Computed values

| Compound | Space group | System | Method | Remark | Result | lab value |
|---|---|---|---|---|---|---|
| hexagonal nickel germanide Ni3Ge | #194 | - | GGA-PBEsol | - | resistivity from phonons at 300 K (in the basal plane) 21.20 μΩ cm; resistivity from phonons at 300 K (along c) 6.737 μΩ cm; electron-phonon coupling constant λ 0.193; electrons' mean free path at 300 K 10.57 nm | - |
| hexagonal magnesium molybdenum nitride MgMoN2 | #194 | -4.5% biaxial strain in the (10-10) plane | optB88-vdW | - | volume 9.1 Å³/atom | unstrained MgMoN2 (P63/mmc): volume 9.68 Å³/atom (298 K, diffraction) |
| chalcopyrite-type CuPN2 | - | - | PET-OMat-S (machine-learned potential) | - | volume 9.8 Å³/atom | - |
| SrRuTeO6 | P312 | - | r²SCAN | - | magnetic moment 0.22 μB/atom | - |
| NaScBi2O6 | R3 | - | LDA | - | electron effective mass 0.50 m_e | - |
| palmierite-type Ba3Nb2O8 | R-3m | - | DSH | - | theoretical smallest direct gap 7.681 eV | - |
| tetragonal yttrium tantalum arsenide YTaAs | #139 | +0.75% biaxial strain in the (001) plane | GGA-PBEsol | - | density of states within about 0.2 eV of the Fermi level 0.629 states/eV per atom; energy relative to the unstrained cell 1.883 meV/atom; mean in-plane stress, positive in tension 2.017 GPa | - |
| cubic hafnium ruthenium carbide Hf2Ru6C | #225 | - | OFR2 | - | density of states within about 0.2 eV of the Fermi level 0.949 states/eV per atom | - |
| Mo2WB6 | R-3m | - | LDA (VWN) | - | density of states within about 0.2 eV of the Fermi level 0.354 states/eV per atom | - |
| rhombohedral InS (indium monosulfide) | #166 | - | LDA | - | volume 25.2 Å³/atom | InS (Pnnm): volume 23.29 Å³/atom (diffraction) |
| cubic Nb-Mo-Ru compound Nb2MoRu | #225 | - | HSE | - | density of states within about 0.2 eV of the Fermi level 0.313 states/eV per atom; mean Fermi velocity 4.790 10⁵ m/s | - |
| tetragonal Rh-Au-Zn compound RhAu2Zn3 | #123 | - | r²SCAN | - | density of states within about 0.2 eV of the Fermi level 0.244 states/eV per atom; Drude plasma energy (mean over directions) 6.758 eV; Drude plasma energy (in the basal plane) 6.801 eV; Drude plasma energy (along c) 6.672 eV; resistivity times mean free path, ρλ (mean over directions) 11.50 10⁻¹⁶ Ω m²; resistivity times mean free path, ρλ (in the basal plane) 11.08 10⁻¹⁶ Ω m² | - |
| B2 iron monosilicide | - | - | GGA-PBEsol | - | volume 10.2 Å³/atom | - |
| hydrophilite (calcium chloride) | - | - | r²SCAN | - | volume 28.1 Å³/atom | volume 28.09 Å³/atom (diffraction) |
| tetragonal Cs2Li2OIBr | #107 | - | HSE | - | theoretical smallest direct gap 3.075 eV | - |
| trigonal Ti-Ag-Al compound TiAgAl3 | #156 | on the lattice of TiCuAl3 | HSE | - | theoretical band gap 0.00 eV | - |
| monoclinic In4Se3S2 | #12 | - | MACE-MPA-0 (machine-learned potential) | - | shear modulus (Hill average) 19.28 GPa; Young's modulus (Hill average) 49.53 GPa; Poisson's ratio (Hill average) 0.284; longitudinal speed of sound in a polycrystal 3.463 km/s; transverse speed of sound in a polycrystal 1.902 km/s; elastic Debye temperature 212.2 K | - |
| delafossite silver gallium oxide | #166 | -1% biaxial strain in the (0001) plane | vdW-DF-C09 | - | energy relative to the unstrained cell 2.362 meV/atom; mean in-plane stress, positive in tension -3.116 GPa | - |
| tetragonal zirconium gallium antimonide Zr2GaSb3 | #115 | - | r²SCAN | - | density of states within about 0.2 eV of the Fermi level 0.334 states/eV per atom | - |
| hexagonal MoPtS2Se2 | #187 | - | BEEF-vdW | doubtful: it relaxed to a cell whose proportions differ from the given one's by over 8% | formation energy -0.20 eV/atom | - |
| hexagonal yttrium thallium selenide YTlSe2 | #194 | - | PET-OMat-S (machine-learned potential) | - | elastic constant C44 18.68 GPa; Poisson's ratio (Hill average) 0.274; longitudinal speed of sound in a polycrystal 3.208 km/s; transverse speed of sound in a polycrystal 1.790 km/s; elastic Debye temperature 192.0 K | - |
| reidite (zirconium silicate) | #88 | - | DD-PBE0 | - | theoretical band gap 6.68 eV | ZrSiO4 (I41/amd): band gap 7.1 eV (estimate from synchrotron-excited luminescence spectra) |
| tetragonal cesium sodium niobium selenide Cs2NaNbSe4 | #121 | - | r²SCAN | - | theoretical smallest direct gap 2.108 eV | - |
| tetragonal tungsten sulfide W2S | #129 | - | GFN1-xTB (tight binding) | doubtful: it relaxed to a cell whose proportions differ from the given one's by over 8% | lowest optical phonon at the zone centre (negative if imaginary) 72.00 cm⁻¹ | - |